Simulation summary

trigonal MgCdHgS3 (P3m1)
functional: PET-OMat-S (machine-learned potential)
remark: doubtful
mean lattice thermal conductivity at 300 K: 3.438 W/(m K)
lattice thermal conductivity across the c axis at 300 K: 4.427 W/(m K)
lattice thermal conductivity along the c axis at 300 K: 1.460 W/(m K)
mean lattice thermal conductivity at 300 K with a single isotope of each element: 3.515 W/(m K)

tetragonal aluminum sulfide (I41md)
functional: PET-OMat-S (machine-learned potential)
mean lattice thermal conductivity at 300 K: 7.236 W/(m K)
lattice thermal conductivity across the c axis at 300 K: 7.128 W/(m K)
lattice thermal conductivity along the c axis at 300 K: 7.451 W/(m K)
mean lattice thermal conductivity at 300 K with a single isotope of each element: 7.275 W/(m K)

tetragonal Cd2ZnSe3 (I-4m2), external pressure of 1.5 GPa
functional: DFT-r2SCAN
mean lattice thermal conductivity at 300 K: 4.929 W/(m K)
lattice thermal conductivity across the c axis at 300 K: 5.472 W/(m K)
mean lattice thermal conductivity at 300 K with a single isotope of each element: 5.032 W/(m K)
experimental value: Cd2ZnSe3 (alloy, P63mc) at ambient pressure: thermal conductivity = 2.449 W/(m K) (295 K, photopyroelectric diffusivity and effusivity)

orthorhombic B2NP (Pmc21), (001) biaxial strain, ε = +1.2%
functional: PET-OMat-S (machine-learned potential)
mean lattice thermal conductivity at 300 K: 73.34 W/(m K)
mean lattice thermal conductivity at 300 K with a single isotope of each element: 77.47 W/(m K)

diamond cubic tin
functional: DFT-PBEsol
mean lattice thermal conductivity at 300 K: 19.03 W/(m K)
mean lattice thermal conductivity at 300 K with a single isotope of each element: 19.98 W/(m K)
experimental value: Sn (I41/amd): thermal conductivity = 62.2 W/(m K) (solid metal)

tetragonal La2TaVO8 (I-4m2)
functional: DFT-r2SCAN
mean lattice thermal conductivity at 300 K: 5.407 W/(m K)
lattice thermal conductivity across the c axis at 300 K: 4.940 W/(m K)
lattice thermal conductivity along the c axis at 300 K: 6.342 W/(m K)
mean lattice thermal conductivity at 300 K with a single isotope of each element: 5.410 W/(m K)

chalcopyrite silver aluminum telluride
functional: PET-MAD-S 1.6+D3(BJ) (machine-learned potential)
mean lattice thermal conductivity at 300 K: 2.149 W/(m K)
lattice thermal conductivity across the c axis at 300 K: 2.223 W/(m K)
lattice thermal conductivity along the c axis at 300 K: 2.000 W/(m K)
mean lattice thermal conductivity at 300 K with a single isotope of each element: 2.162 W/(m K)

tetragonal Ga2AlN3 (I-4m2), external pressure of 10 GPa
functional: PET-OMAD-S (machine-learned potential)
mean lattice thermal conductivity at 300 K: 134.9 W/(m K)
lattice thermal conductivity across the c axis at 300 K: 149.2 W/(m K)
mean lattice thermal conductivity at 300 K with a single isotope of each element: 149.3 W/(m K)

orthorhombic CuGaSSe (I212121)
functional: PET-MAD-S 1.6 (machine-learned potential)
mean lattice thermal conductivity at 300 K: 5.412 W/(m K)
mean lattice thermal conductivity at 300 K with a single isotope of each element: 5.450 W/(m K)

orthorhombic AsNO (I212121)
functional: PET-OMat-S (machine-learned potential)
mean lattice thermal conductivity at 300 K: 24.19 W/(m K)
mean lattice thermal conductivity at 300 K with a single isotope of each element: 24.21 W/(m K)

MgCdTe2 (P-4m2)
functional: PET-MAD-S 1.6 (machine-learned potential)
mean lattice thermal conductivity at 300 K: 6.269 W/(m K)
lattice thermal conductivity across the c axis at 300 K: 6.463 W/(m K)
lattice thermal conductivity along the c axis at 300 K: 5.881 W/(m K)
mean lattice thermal conductivity at 300 K with a single isotope of each element: 6.429 W/(m K)

1T-hafnium diselenide, shear strain of +2.4% between the [1-100] and [11-20] directions
functional: PET-MAD-S 1.6+D3(BJ) (machine-learned potential)
mean lattice thermal conductivity at 300 K: 5.967 W/(m K)
lattice thermal conductivity across the c axis at 300 K: 8.134 W/(m K)
lattice thermal conductivity along the c axis at 300 K: 1.635 W/(m K)
mean lattice thermal conductivity at 300 K with a single isotope of each element: 6.017 W/(m K)